Simulation summary

Compound; Space group; System; Functional; Remark; Result; experiment
MnRhAg2; Fm-3m; at 3 GPa; r2SCAN; -; magnetic moment 1.2 μB/atom; -
HfZrN2; P4/mmm; +1.6% biaxial strain in the (001) plane, other dimensions held; PBE; -; calculated band gap 0.0 eV; -
rock-salt GeSe; -; -; PBE; -; volume 23 Å³/atom; GeSe (Pnma): volume = 22.91 Å³/atom (diffraction)
monoclinic Al2ZnP2I2; C2; +1% biaxial strain in the (001) plane; PBE; -; "longest distance from P to its first shell of neighbours 2.327 Å; strain normal to the (001) plane -0.725 %"; -
tetragonal ordered CdTe0.5Se0.5; P-4m2; -3.6% biaxial strain in the (110) plane; Stillinger-Weber (force field); -; volume 30 Å³/atom; -
γ-TeO2; -; -0.75% biaxial strain in the (001) plane; HSE06@PBE; -; calculated band gap 4.1 eV; unstrained TeO2 (amorphous): optical gap = 3.37 eV
cubic InF3; Pm-3m; -1.2% biaxial strain in the (001) plane; LDA; doubtful; hole mass (harmonic mean over directions) 2.857 m_e; -
orthorhombic Al3Ni3Zr2Y; Imm2; -1.2% biaxial strain in the (001) plane; PBE; -; "density of states within about 0.4 eV of the Fermi level 0.578 states/eV per atom; mean in-plane stress, positive in tension -2.573 GPa"; -
tetragonal ZrO2; P4_2/nmc; -1% uniaxial strain along [100]; PET-OMAD-S (machine-learned potential); -; volume 11 Å³/atom; unstrained ZrO2 (P42/nmc): volume = 11.16 Å³/atom (diffraction)
rhombohedral La2RuBiO6; R3; at 5 GPa; SCAN; -; calculated band gap 0.0 eV; -
rhombohedral ordered Ga0.875Al0.125Sb0.25As0.75; R3; -; PBE; -; volume 23 Å³/atom; -
trigonal ordered AlAs0.5P0.5; P3m1; +3% biaxial strain in the (10-10) plane; PBE; -; "energy relative to the unstrained cell 18.27 meV/atom; mean in-plane stress, positive in tension 4.293 GPa"; -